Computed values

[PET-OMat-S (machine-learned potential)] NbW in No. 65, P = 9 GPa: volume = 16.5 Å³ per atom
[DFT-PBEsol] Sn in No. 74: volume = 26.8 Å³ per atom [experiment: Sn (I41/amd): volume = 27.06 Å³/atom (298 K, diffraction)]
[DFT-r2SCAN] SnMgSiGeN4 in No. 8, (001) plane strained biaxially by +1%: volume = 12.8 Å³ per atom
[PET-OMat-S (machine-learned potential)] K6InAuS4 in No. 148: volume = 35.1 Å³ per atom
[DFT (LDA)] Zr2GeSiO8 in No. 115, (100) plane strained biaxially by -1.5%: volume = 23.9 Å³ per atom
[DFT-PBEsol] α-Ti: volume = 16.7 Å³ per atom [experiment: volume = 17.66 Å³/atom (diffraction)]
[MACE-MPA-0 (machine-learned potential)] La2NiTiO6 in No. 225 (remark: not the ground state): volume = 12.2 Å³ per atom
[SevenNet-0 (machine-learned potential)] TiFeSb in No. 216: volume = 17.2 Å³ per atom
[DFT (LDA)] BeCd3O4 in No. 8: volume = 12.8 Å³ per atom
[PET-OMat-S (machine-learned potential)] Y2Mo2O7 in No. 227: volume = 12.7 Å³ per atom [experiment: volume = 12.17 Å³/atom (diffraction)]
[DFT-PBEsol] NiAgCu2 in P21/m, -2% biaxial strain in the (010) plane: volume = 12.3 Å³ per atom
[SevenNet-l3i5 (machine-learned potential)] ScTiC2 in No. 166, uniaxial [0001] strain of -1%: volume = 11.3 Å³ per atom